Computed values

Y2Ge in Cmcm
functional: r2SCAN+rVV10
net spin moment: 0.00 μB per atom

wurtzite MgS
functional: DD-r2SCANH
calculated energy gap: 5.72 eV

Sr2PbO4 in Pbam
functional: r²SCAN
modulus of elasticity in shear: 50 GPa
elastic modulus: 128 GPa

ZnBe2Te3 in Cc
functional: HSE
calculated energy gap: 2.75 eV

Fe3PaO8 in Cm
functional: r2SCAN+U
remark: the magnetic order is undecided
maximum local magnetic moment: 3.89 Bohr magnetons
spontaneous magnetization: 0.25 T
Fermi-level spin polarization magnitude: 100 %
ferromagnetic stabilization energy relative to the lowest competing magnetic order: -31 meV per magnetic atom

Cu2BeSnS4 in I-4, temperature: 600, bands: hse06, carriers: holes, doping: 19
functional: perturbation theory (r2SCAN)
electronic relative permittivity εel provided to AMSET: 8.4

Ca3WO6 in R-3
functional: r2SCAN+rVV10
net spin moment: 0.00 μB per atom

Sr14Sn3As12 in R3
functional: Boltzmann equation in r2SCAN+rVV10
r2SCAN BTE coherent share of κ_lat at 300 K: 23.46 %
ratio of κL in the most conductive direction to that in the least conductive at 300 K (Boltzmann transport, r²SCAN): 1.06
minimum over directions of the lattice thermal conductivity κl at 300 K from r2SCAN Boltzmann transport: 0.96 W m-1 K-1
mean fractional phonon linewidth at T = 300 K from r²SCAN Boltzmann transport calculations: 1.95 %
direction-averaged lattice thermal conductivity κL at 300 K from dispersion-corrected r2SCAN: 0.998 W m-1 K-1

NaNi(SO4)F in C2/c
functional: r2SCAN+U
bulk modulus: 75 GPa

Ag2ZnSnTe4 in I-4
functional: a photodiode's simulation (drift-diffusion, with HSE06's gap and carriers and r2SCAN's spectrum)
photodiode cut-off frequency: 27.63 GHz
product of 3 dB bandwidth and QE: 27.58 GHz
J_sat: 2872.3 A/cm²
quantum efficiency at a wavelength of 980 nm: 100 %

Cu2HfTe3 in C2/m
functional: r²SCAN
maximum directional lattice thermal conductivity at 300 K from the Boltzmann transport equation with r2SCAN: 3.46 W m-1 K-1

Mg2SnGeP4(103) slab in I-4
functional: r2SCAN+rVV10
specific surface energy: 0.99 J/m^2

GdCuW2O8 in P-1
functional: Boltzmann equation in r2SCAN+U
remark: without scattering by spins
ratio of κph along the most conductive direction to that along the least conductive (300 K, Boltzmann equation, r²SCAN+U): 1.23
κ_lat along the lowest-conductivity axis (T = 300 K, BTE, r²SCAN+U): 1.04 W m-1 K-1
κl,avg at T = 300 K from r²SCAN+U: 1.15 W m-1 K-1

La2Pd4GaGe3 in P4mm, spin-orbit: if heavy
functional: r²SCAN
minimum over directions of the phonon-limited resistivity ρ at 300 K (r2SCAN, with SOC correction if any): 52.25 uOhm cm
resistivity along the most resistive direction divided by that along the least resistive (r²SCAN, any spin-orbit correction included): 1.46
r2SCAN Ziman electron-phonon resistivity at 77 K, SOC-corrected where applicable: 14.39 uOhm cm
temperature coefficient of the phonon-limited resistivity at 300 K (r2SCAN, with any spin-orbit correction): 0.343 % per K
τ_Drude (300 K, r2SCAN, SOC-corrected where applicable): 4.0 fs
Drude plasma frequency calculated with r2SCAN: 4.29 eV

Ca3Al3N5(10-1) slab in P-1
functional: r²SCAN
VBM depth below vacuum (semi-local functional): 3.33 eV
depth of the conduction band minimum below the vacuum level in semilocal DFT: 0.15 eV

SrCaNi(PO4)2 in P-1, (01-1) surface
functional: r2SCAN+U
specific surface energy: 0.49 J/m^2

TmCoO3 in Pnma
functional: r2SCAN+U
remark: with a line 98% as strong at 549 cm⁻¹
wavenumber of the strongest IR band: 603 cm⁻¹

SrSnO3 in R-3
functional: HSE
calculated energy gap: 4.51 eV
measured: SrSnO3 (Pnma): band gap 3.9 eV (powder, 295 K, UV-Vis-NIR reflectance)

Pd2PtCu(021) slab in Cmmm
functional: r²SCAN
specific surface energy: 1.64 J/m^2

HfTi2N2 in Immm
functional: r2SCAN, harmonic
lowest Γ-point optical phonon frequency (r2SCAN, negative if imaginary): 153 cm⁻¹
max. phonon frequency at q = 0 (r2SCAN, without NAC): 604 cm⁻¹
minimum r2SCAN phonon frequency at cell-doubling zone-boundary points (negative if imaginary): 43 cm⁻¹
r2SCAN most negative phonon frequency (0 if no imaginary modes): 0 cm⁻¹
highest frequency in the r²SCAN phonon dispersion: 617 cm⁻¹
average phonon frequency ⟨ω⟩ calculated with r2SCAN: 362 cm⁻¹

La3ScO6 in R-3
functional: HSE06, on the structure from r2SCAN, of the electrons alone, at long wavelengths
HSE06 birefringence: 0.032
HSE06 refractive index: 1.953

calcite-type ScBO3(01-12) slab
functional: r²SCAN
specific surface energy: 1.13 J/m^2

anti-Ruddlesden–Popper Ca4Bi2O
functional: ensemble Monte Carlo (on r2SCAN's valleys corrected by HSE06)
remark: with imaginary phonons left out
electron v_avg from x = 0 to 50 nm under an applied field of 300 kV/cm: 1.27 10⁷ cm/s
electron drift velocity under an applied field of 300 kV/cm: 0.65 10⁷ cm/s

BaS2(111) slab in C2/c
functional: r²SCAN
specific surface energy: 0.36 J/m^2